According to rev-vdW-DF2, silicon monophosphide in R3m (+2% uniaxial deformation along [11̄00]) has an energy relative to the unstrained cell of 3.986 meV/atom and a uniaxial stress, positive in tension of 3.116 GPa.

At the DFT-r2SCAN level, Mg₆IrRh₂Cu₃ in C2/m (pressure: 12 GPa) shows a lattice constant a of 8.494 Å, a lattice constant b of 6.005 Å, a lattice constant c of 6.632 Å, a density of 7.510 g/cm³, a mean distance to the nearest neighbour of 2.593 Å and a shortest distance from Mg to its first shell of neighbours of 2.590 Å.

According to r²SCAN+D4, BaLaS2F in P4/nmm has a computed band gap of 0.83 eV.

According to DFT-PBEsol, Ti₃C₂N in I4/mmm has an elastic constant C33 of 590.1 GPa, an elastic constant C44 of 198.8 GPa, a Drude plasma energy (mean over directions) of 5.239 eV, a Drude plasma energy (in the basal plane) of 5.197 eV, a Drude plasma energy (along c) of 5.320 eV and a resistivity times mean free path, ρλ (mean over directions) of 11.59 10⁻¹⁶ Ω m².

According to rVV10, Hf₃SSe₅ in R3 has a mean electron mass of 0.49 m_e.

At the HSE06+D3(BJ) level, Ga₂Te₂S₃ in C2/m shows a bulk modulus of 28 GPa.

At the DFT-PBEsol level, NiRh₃Si₈ in Pm3̄m shows an energy of formation of -0.56 eV/atom.

At the DFT-PBEsol level, ZrRu₂Si₂ in I4/mmm (in the ZrNi₂Si₂ lattice) shows a resistivity from phonons at 300 K (in the basal plane) of 16.19 μΩ cm, a resistivity from phonons at 300 K (along c) of 10.62 μΩ cm, an electron-phonon coupling constant λ of 0.472 and an electrons' mean free path at 300 K of 5.917 nm.

According to DFT (LDA), Zn4S3Te in Cm has a volume of 20.7 Å³/atom.

According to PET-MAD-S 1.6 (machine-learned potential), Cs₃RbLi₂P₂ in Pm has an energy of formation of -0.45 eV/atom.

At the DFT-HSE06 level, Cd₃Hg₂Se₅ in I4̄m2 (under uniaxial strain of +2% in the [100] direction, other dimensions fixed) shows a computed band gap of 0.64 eV.

According to DFT-HSE06, CsBe₄P₃ in P4/mmm (+2% uniaxial deformation along [100]) has a computed smallest direct gap of 1.417 eV.

According to DFT-PBEsol, Rh₄Ni in I4/m (pressure: 10 GPa) (remark: without LO-TO splitting) has a top optical phonon of 259 cm-1.

According to PET-OMAD-S (machine-learned potential), Mg₂Hg₂SSe₃ in P3m1 (under biaxial strain of -2% in the (101̄0) plane) (remark: without LO-TO splitting) has a top optical phonon of 343 cm-1.

At the DFT-HSE06 level, mercury(II) telluride in C222 shows a computed band gap of 0.00 eV. Measurements on HgTe (zincblende, F-43m) find a band gap of 0.0 eV (298 K, zero-gap, direct).

According to SevenNet-l3i5 (machine-learned potential), W6MoRh in Cmmm (remark: without LO-TO splitting) has a top optical phonon of 215 cm-1.

At the AK13 level, Ag3TeF in R3 shows a hole mass (harmonic mean over directions) of 0.642 m_e.

At the optB88-vdW level, Pd₅SnSe₂ in I4/mmm (under biaxial strain of -1.5% in the (001) plane) shows a computed band gap of 0.00 eV.

At the evGW0@r²SCAN level, Sr₂Ti₂SnO₈ in C2/m shows a computed band gap of 5.69 eV.

According to DFT-r2SCAN, YW5 in P2/m has a volume of 17.2 Å³/atom.

According to GFN1-xTB (tight binding), wurtzite aluminium arsenide has a volume of 21.7 Å³/atom. When AlAs (F-43m) is measured, the volume is 22.67 Å³/atom (diffraction).

At the DFT-r2SCAN level, YIn₂GaN₄ in P3m1 shows a density of 6.074 g/cm³, a mean distance to the nearest neighbour of 2.097 Å, a lattice constant a of 3.517 Å, a lattice constant c of 11.34 Å and a mean distance from the Y site to its 4 nearest neighbours of 2.212 Å.

According to DFT (LDA), VWMo₂Si₈ in Pmmm (remark: doubtful: it includes the strain energy of another functional's geometry) has an energy of formation of -0.53 eV/atom.

According to DFT-PBEsol, TiTaPd₂Si₂ in Amm2 has an energy of formation of -0.44 eV/atom.